Simulation summary

Pt2Ni2Ga3Al3 [Pm] / GGA-PBE / V/N 15.3 A^3/atom
rhombohedral SnGeTe2 [R-3m], (0001)-plane biaxial strain: +1.6% / DFT-LDA / V/N 28.5 A^3/atom
trigonal Na3ClI2 [P-3m1], (0001)-plane biaxial strain: +1.5% / PBE+D3 / V/N 29.8 A^3/atom
monoclinic AlB4N3As2 [Cm], pressurized to 4 GPa / GFN1-xTB (tight binding) (remark: doubtful: it relaxed to a cell whose proportions differ from the given one's by over 8%) / V/N 11.3 A^3/atom
monoclinic CdNSe3 [C2/m] / PBE+D3(BJ) / V/N 21.6 A^3/atom
hexagonal BN [P-6m2], (0001)-plane biaxial strain: -1.6% / r2SCAN+rVV10 / V/N 8.5 A^3/atom [measured: unstrained BN (F-43m): volume = 5.91 Å³/atom (diffraction)]
WMo3S8 [P-6m2] / rVV10 / V/N 18.6 A^3/atom
cubic ZrN, (001)-plane biaxial strain: +2% / r²SCAN / V/N 12.5 A^3/atom [measured: unstrained ZrN (Fm-3m): volume = 11.99 Å³/atom (diffraction)]
SnZnTe2 [Pmn21] / rev-vdW-DF2 / V/N 32.9 A^3/atom
cubic AgBaF3 [Pm-3m] / AM05 / V/N 18.5 A^3/atom
Heusler MnAu2Al / DFT-LDA / V/N 15.2 A^3/atom
zincblende SiC, pressurized to 2.5 GPa / GFN1-xTB (tight binding) / V/N 11.1 A^3/atom [measured: SiC (F-43m) at ambient pressure: volume = 10.35 Å³/atom (diffraction)]
orthorhombic RhCo [Cmmm] / DFT-LDA / V/N 12.2 A^3/atom
tetragonal In2AsN [P-4m2], (001)-plane biaxial strain: -1% / r2SCAN+rVV10 / V/N 21.0 A^3/atom
t-PtBi2 / PBE+D3(BJ) / V/N 25.3 A^3/atom [measured: PtBi2 (Pa-3): volume = 25.08 Å³/atom (diffraction)]
tetragonal Cs2PdI6 [I4/mmm] / GGA-PBE / V/N 44.1 A^3/atom
tetragonal GeSiC2 [P-4m2] / DFT-LDA / V/N 10.9 A^3/atom
trigonal MgCd4ZnS6 [P3m1], (10-10)-plane biaxial strain: -1.2% / GGA-PBEsol / V/N 23.2 A^3/atom
hexagonal HfW3C2 [P6_3/mmc], (0001)-plane biaxial strain: +1% / GGA-PBEsol / V/N 13.3 A^3/atom
Fe2AsSb [Amm2] / GGA-PBEsol / V/N 15.0 A^3/atom
rhombohedral NbW [R-3m] / GGA-PBEsol / V/N 16.9 A^3/atom
trigonal GeTa4C4Sn [P3m1] / MACE-MPA-0 (machine-learned potential) / V/N 15.6 A^3/atom
cubic MnCoNiGe [F-43m] / rVV10 / V/N 12.3 A^3/atom
orthorhombic CsTiSSe [Pmm2] / DFT-LDA / V/N 31.1 A^3/atom